tetragonal Bi1 Ca2 Na2 Sb1 [P4mm, no. 99] was studied in HISS+SOC (remark: doubtful), where its hole mass (harmonic mean over directions) equals 0.725 m_e.
Within CHGNet 0.3.0 (machine-learned potential), bct Si [I4/mmm] (-0.75% uniaxial strain along [001]) is found to have an energy relative to the unstrained cell of 0.232 meV/atom and a uniaxial stress, positive in tension of -0.444 GPa.
trigonal Al3 Ni1 Ru2 [P-3m1, no. 164] (biaxial ε_∥ = +1.5%, (0001) plane) was studied in SevenNet-0 (machine-learned potential), where its energy relative to the unstrained cell equals 5.107 meV/atom and its mean in-plane stress, positive in tension equals 4.093 GPa.
Within LDA, Cd3SSe2 [P3m1] is found to have a volume of 26.3 Å³ per atom.
Within PBEsol, tetragonal Ge1 Si3 Ti4 Zr4 [I4mm, no. 107] is found to have a volume of 17.3 Å³ per atom.
zircon scandium orthovanadate was studied in r²SCAN, where its volume equals 11.8 Å³ per atom. Experimentally, it has a volume of 11.79 Å³/atom (296 K, diffraction).
Within BLYP, rhombohedral Sn1 Sr4 Te5 [R-3m, no. 166] (remark: doubtful: it includes the strain energy of another functional's geometry) is found to have a formation energy of -1.51 eV per atom.
Within LDA, rhombohedral As1 B5 P3 Sb1 [R3m, no. 160] (remark: doubtful: the gap is so narrow that the bands may be inverted) is found to have a hole mass (harmonic mean over directions) of 0.343 m_e.
Within PET-OMat-S+D3(BJ) (machine-learned potential), monoclinic Bi1 Ge1 Se1 Te2 [C2, no. 5] (biaxial ε_∥ = -0.5%, (001) plane) is found to have a volume of 30.6 Å³ per atom.
Within GLLB-SC, monoclinic Mg1 Pb1 S4 Sr2 [P2/m, no. 10] is found to have a hole mass (harmonic mean over directions) of 0.654 m_e.
cubic Cr1 Hf2 Pd1 [Fm-3m, no. 225] was studied in PET-OMat-S (machine-learned potential), where its volume equals 17.2 Å³ per atom.
triclinic Cd1 Ga2 S3 Se1 [P1, no. 1] was studied in r2SCAN+rVV10, where its formation energy equals -0.86 eV per atom.
Within LDA, wurtzite zinc(II) sulfide [P6_3mc, no. 186] (shear strain of +2.25% between the [1-100] and [0001] directions) (remark: without LO-TO splitting) is found to have a highest zone-center phonon of 351 cm⁻¹. Experimentally, unstrained ZnS (F-43m) has a highest zone-centre phonon of 278 cm⁻¹ (at 16 K, by Raman scattering).
Within WC, Ca4PAsO [I4mm] is found to have a calculated band gap of 1.21 eV.
orthorhombic Cs1 Na2 P1 [Pmmn, no. 59] was studied in AM05, where its bulk modulus equals 15 GPa.
Within r²SCAN, trigonal Ba1 O9 Sn2 Sr2 Zr1 [P3m1, no. 156] is found to have a density of 6.255 g/cm³, a mean distance to the nearest neighbour of 2.206 Å, a lattice constant a of 5.815 Å, a lattice constant c of 7.119 Å and a mean distance from the Zr site to its 6 nearest neighbours of 2.074 Å.
Within r2SCAN+D3(BJ), rhombohedral Mg1 S4 Tl2 [R-3m, no. 166] is found to have a formation energy of -0.69 eV per atom.
Within HSE06+D3(BJ), orthorhombic C1 N6 O1 [Pnma, no. 62] (at 2 GPa) (remark: without LO-TO splitting) is found to have a highest zone-center phonon of 2370 cm⁻¹.
Within HSE12s, TaNi2In [Fm-3m] is found to have a calculated band gap of 0.00 eV.
tetragonal C1 Ge3 Si4 [P-4m2, no. 115] was studied in PET-OMat-S (machine-learned potential), where its volume equals 18.5 Å³ per atom.
orthorhombic Pd1 Pt1 Ta2 [Cmmm, no. 65] ((001) biaxial strain, ε_∥ = +1.5%, ε_⊥ = 0) was studied in HSEsol (remark: without LO-TO splitting), where its highest zone-center phonon equals 197 cm⁻¹.
α-rubidium azide [I4/mcm, no. 140] was studied in r²SCAN, where its mean electronic relative permittivity equals 2.460, its long-wavelength refractive index (mean over directions) equals 1.568 and its birefringence (extraordinary less ordinary index) equals -0.196.
InAlGaAs2P [Cm] was studied in PBEsol, where its Vickers hardness (empirical estimate) equals 5.562 GPa, its longitudinal speed of sound in a polycrystal equals 5.054 km/s, its transverse speed of sound in a polycrystal equals 2.830 km/s and its elastic Debye temperature equals 326.9 K.
Within PET-OMAD-S (machine-learned potential), trigonal I6 Ir1 Li1 Rb2 [P-3m1, no. 164] is found to have a formation energy of -1.01 eV per atom.
Within r²SCAN, GaAl5SbAs5 [P3m1] (remark: without LO-TO splitting) is found to have a highest zone-center phonon of 388 cm⁻¹.
Within LDA, hexagonal Cu6 Ge1 Sn1 [P-6m2, no. 187] is found to have a volume of 12.7 Å³ per atom.
Within PBEsol, Cs2RbBi3Te2SSe3 [P1] is found to have a shear modulus (Hill average) of 16.56 GPa, a Young's modulus (Hill average) of 42.21 GPa, a highest zone-centre vibration of the computed cell of 192.9 cm⁻¹, an energy of mixing from Cs3Bi3Te2SSe3 and Rb3Bi3Te2SSe3 in the Cm structure of 1.679 meV/atom, a Poisson's ratio (Hill average) of 0.274 and a longitudinal speed of sound in a polycrystal of 2.956 km/s.
Within rev-vdW-DF2, orthorhombic silicon(IV) selenide (at 1 GPa) is found to have a volume of 25.9 Å³ per atom. When SiSe2 (Ibam) at ambient pressure is measured, the volume is 28.25 Å³/atom (diffraction).
AgAuSn8 [C222] was studied in PET-OMat-S (machine-learned potential), where its volume equals 26.5 Å³ per atom.
Within HSE06, Ti6SnPb [Amm2] is found to have a density of states within about 0.4 eV of the Fermi level of 0.702 states/eV per atom, a highest zone-centre vibration of the computed cell of 290.2 cm⁻¹ and an energy of mixing from Ti3Sn and Ti3Pb in the Cmcm structure of 1.537 meV/atom.
Within HSE06, LaSc3InN5 [Imm2] is found to have a calculated band gap of 1.06 eV.
trigonal C1 Nb4 P1 Sb2 [P-3m1, no. 164] (cell parameters taken from Zr4CSb2P) was studied in OFR2, where its calculated band gap equals 0.00 eV.